Calculations on orthorhombic MoSrO$_{3}$ (under uniaxial strain of +0.75% in the [001] direction) with PET-OMat-S (machine-learned potential) yield a volume per atom of 13.3 Å³ per atom. With SCAN, we obtain for IrZr (P4/mmm, no. 123) a volume per atom of 17.3 Å³ per atom. As measured, IrZr (Pm-3m) has a volume of 18.26 Å³/atom (diffraction). Calculations on MgLa2TiO6 (R-3) with PBEsol yield a volume per atom of 12.0 Å³ per atom. Experiment gives MgLa2TiO6 (P21/c) a volume of 12.10 Å³/atom (diffraction). Calculations on RuW (Pmma, no. 51) with BLYP yield a volume per atom of 15.6 Å³ per atom.